MnP-type VAs: calculated and measured properties

Band gap
- calculated, DFT (PBEsol): 0.00 eV
- calculated, DFT-LDA: 0.00 eV
- calculated, DFT (PBE): 0.00 eV
- measured: 0 eV (metallic, no gap)

Density
- calculated, DFT (PBEsol): 7.11 g/cm³
- calculated, DFT (PBE): 6.8 g/cm³
- measured: 6.28 g/cm³